Simulation summary

ordered Cd0.5Zn0.5O [P3m1, No. 156], +1% uniaxial strain parallel to [0001] by PET-OMat-S+D3(BJ) (machine-learned potential) → volume 14.3 Å³ per atom
mercury zinc tin phosphide (HgZn2Sn3P6) [P-4m2, No. 115] by DFT-PBE → volume 24.2 Å³ per atom
hafnium zirconium nitride (Hf3Zr4N7) [C2/m, No. 12], under biaxial strain of +1% in the (100) plane by PET-OMat-S (machine-learned potential) → energy relative to the unstrained cell 3.059 meV/atom, mean in-plane stress, positive in tension 4.055 GPa
cubic barium zirconium oxide [Pm-3m, No. 221] by RPBE → volume 15.5 Å³ per atom [observed: volume = 14.73 Å³/atom (diffraction)]
strontium digallide [P6/mmm, No. 191] by DFT-r2SCAN → computed band gap 0.00 eV
In4Ga4SSe7 [P3m1], +0.75% biaxial strain in the (0001) plane by r2SCAN+D3(BJ) → strain normal to the (0001) plane -0.409 %
2H-tungsten(IV) selenide [P63/mmc, No. 194] by GLLB-SC → hole mass (harmonic mean over directions) 0.852 m_e [observed: WSe2 (single layer, P63/mmc): hole mass = 0.54 m_e (monolayer, film, ARPES)]
WZ aluminium arsenide, under biaxial strain of -1% in the (10-10) plane by DFT-PBE → energy relative to the unstrained cell 2.115 meV/atom, mean in-plane stress, positive in tension -1.433 GPa
cuprite (red copper oxide) by rigid-ion Morse (force field) → volume 13.0 Å³ per atom [observed: volume = 12.96 Å³/atom (diffraction)]
PbMgSSe [Pmm2] by PET-OMat-S (machine-learned potential) → volume 31.1 Å³ per atom
ordered Sn0.25Ge0.75 [P-6m2, No. 187], under biaxial strain of +1% in the (0001) plane by PET-MAD-S 1.6+D3(BJ) (machine-learned potential) → volume 26.1 Å³ per atom
ordered In0.5Ga0.5Se0.75Te0.25 [P3m1, No. 156] by PBE+D3(BJ) → lattice constant a 3.969 Å, lattice constant c 16.49 Å, density 5.415 g/cm³, mean distance to the nearest neighbour 2.605 Å, shortest distance from Se to its first shell of neighbours 2.539 Å, longest distance from Se to its first shell of neighbours 2.649 Å
GaN [P63/mmc], at 10 GPa by DFT (LDA) → shear modulus (Hill average) 102.2 GPa, Young's modulus (Hill average) 267.4 GPa, elastic constant C11 435.8 GPa, elastic constant C12 251.0 GPa, elastic constant C13 149.8 GPa [observed: GaN (P63mc) at ambient pressure: shear modulus = 123 GPa (isotropic average of measured elastic constants), Young's modulus = 294 GPa]
AlBN2 [R3m, No. 160], under biaxial strain of -2% in the (0001) plane by TPSS → energy relative to the unstrained cell 12.71 meV/atom, mean in-plane stress, positive in tension -12.43 GPa
gamma-CuTi, external pressure of 6 GPa by DFT-PBE (remark: without LO-TO splitting) → top optical phonon 317 cm⁻¹
Ti4AlN3 [P63/mmc], -1.2% uniaxial strain along [11-20] by GFN1-xTB (tight binding) → energy relative to the unstrained cell 1.145 meV/atom, uniaxial stress, positive in tension -3.154 GPa